MS2 gives cubic rubidium sulphide a volume of 38 Å³ per atom. In the lab, Rb2S (Fm-3m) shows a volume of 37.31 Å³/atom (diffraction).